DFT results

PBEsol run on RbNa5H6 in #189 finished: formation energy from the elements = -0.13 eV per atom
evGW0@r2SCAN run on ordered In0.75Al0.25P0.5Sb0.5 in #25, fixed In3AlAs2Sb2 cell finished: theoretical direct band gap = 0.487 eV
MVS run on Ti2InN in #160 finished: DOS within ~0.2 eV of EF = 0.542 states/eV per atom, average electron speed at the Fermi level = 2.925 10⁵ m/s
HSE06+D3 run on BFCl2 in #63, external pressure of 1.5 GPa finished: longest B–neighbour distance in the first coordination sphere = 1.319 angstrom, relative volume change = -17.08 %
PBEsol run on WRu2Ge in P4/mmm finished: atomic volume = 13.9 Å³ per atom
MACE-MPA-0+D3(BJ) (machine-learned potential) run on K2PtSb2 in Cmcm finished: bulk elastic modulus = 25 GPa
PBEsol run on SrMgAg5 in #119, ε_[001] = +0.75%, uniaxial finished: atomic volume = 20.0 Å³ per atom
HSE06 run on Ti2VSi2 in P4/mbm finished: DOS within ~0.2 eV of EF = 0.354 states/eV per atom
mBJ run on delafossite copper aluminum dioxide in #166, under biaxial strain of -3% in the (11-20) plane finished: theoretical direct band gap = 3.145 eV
TPSS run on PdAuIn2 in #164, under biaxial strain of +1.5% in the (0001) plane finished: DOS within ~0.2 eV of EF = 0.412 states/eV per atom, average electron speed at the Fermi level = 9.533 10⁵ m/s
vdW-DF-C09 run on InGaN2 in R-3m, at 1.5 GPa finished: theoretical direct band gap = 0.455 eV [expt.: In0.5Ga0.5N (alloy, wurtzite, P63mc): band gap = 1.75 eV (film, 295 K, optical absorption)]
PBEsol run on chalcopyrite silver aluminium diselenide finished: atomic volume = 24.0 Å³ per atom [expt.: volume = 23.83 Å³/atom (diffraction)]
r²SCAN run on Hf3Si5 in #189 finished: atomic volume = 16.2 Å³ per atom
SevenNet-l3i5 (machine-learned potential) run on ordered In0.4Ga0.2Al0.4Sb in #119 finished: elastic modulus C44 = 17.90 GPa, Voigt-Reuss-Hill Poisson ratio ν_VRH = 0.323, Vickers hardness HV from an empirical formula = 2.277 GPa, longitudinal sound velocity vl (polycrystalline) = 3.427 km/s, polycrystalline shear wave velocity = 1.754 km/s, Debye temperature from elastic wave velocities = 183.1 K
HSE06 run on Mo2Ru4RhAl in #166 finished: DOS within ~0.2 eV of EF = 0.244 states/eV per atom
r²SCAN run on Ta2AlC MAX phase in #194 finished: length of lattice vector a = 3.075 angstrom, cell parameter along the c axis = 13.93 angstrom, ρ = 11.67 g/cc, mean NN distance = 2.344 angstrom, min. C–1NN distance = 2.177 angstrom, longest C–neighbour distance in the first coordination sphere = 2.177 angstrom [expt.: a = 3.07, c = 13.8 Å (MAX phase), density = 11.46 g/cm³]
PET-OMAD-S (machine-learned potential) run on beryllium monosulfide in #136 finished: atomic volume = 14.8 Å³ per atom
r2SCAN+rVV10 run on Pd7Li in #225, fixed Pd7Ni cell finished: DOS within ~0.2 eV of EF = 1.403 states/eV per atom
r²SCAN run on RbKAuAs in Amm2 finished: ρ = 5.254 g/cc, mean NN distance = 2.975 angstrom, length of lattice vector a = 6.397 angstrom, b lattice parameter = 10.23 angstrom, cell parameter along the c axis = 7.661 angstrom, closest interatomic contact involving gold = 2.501 angstrom
r²SCAN run on InAsO4 in I41/amd finished: atomic volume = 12.1 Å³ per atom
PET-MAD-S 1.6+D3(BJ) (machine-learned potential) run on ordered Ra2SrSe2.5S0.5 in #12 finished: atomic volume = 35.6 Å³ per atom
HSE06 run on AuNi5 in #65 (remark: doubtful: the cell isn't fully relaxed) finished: theoretical band gap Eg = 0.00 eV
PBEsol run on MgGeN2 in P3m1, -2% uniaxial strain along [0001] finished: energy relative to the unstrained structure = 3.892 meV per atom, uniaxial stress (tension positive) = -4.975 GPa
PET-OMat-S (machine-learned potential) run on HfPtNiZn in #216, under biaxial strain of +1% in the (111) plane finished: energy relative to the unstrained structure = 1.867 meV per atom, mean in-plane stress (negative in compression) = 2.047 GPa
r²SCAN run on MgZn2SeTe2 in #156, +3.6% axial strain along [0001] at fixed cross-section finished: mean NN distance = 2.637 angstrom, min. Te–1NN distance = 2.657 angstrom, longest Te–neighbour distance in the first coordination sphere = 2.748 angstrom
SevenNet-0 (machine-learned potential) run on CuAlSn2O6 in #146, external pressure of 8 GPa finished: frequency of the lowest Γ-point optical mode (negative values denote imaginary frequencies) = 89.84 cm^-1
r²SCAN run on LaYAgAl in #99 finished: basal-plane ρλ = 16.82 10⁻¹⁶ Ω m², out-of-plane (c-axis) ρλ product = 21.45 10⁻¹⁶ Ω m²
rSCAN run on HfNbSi2O7 in C2 (remark: doubtful: it includes the strain energy of another functional's geometry) finished: formation energy from the elements = -2.89 eV per atom
r2SCANh run on dimagnesium silicide in #225, -3.6% axial strain along [001] at fixed cross-section finished: theoretical band gap Eg = 0.54 eV [expt.: unstrained Mg2Si (Fm-3m): band gap = 0.77 eV (extrapolated to 0 K)]
r²SCAN run on PbZn3TeSe3 in Pm finished: harmonic mean of the directional hole effective masses = 0.726 m0
HSE06 run on Zn4Mg2Se4TeS in Cm finished: conduction-band effective mass = 0.17 m0
r2SCAN+D3(BJ) run on ZrSe3 in P21/m, +1% uniaxial strain along [010] finished: longest Se–neighbour distance in the first coordination sphere = 2.882 angstrom, ⟨ε⊥⟩ = -0.229 %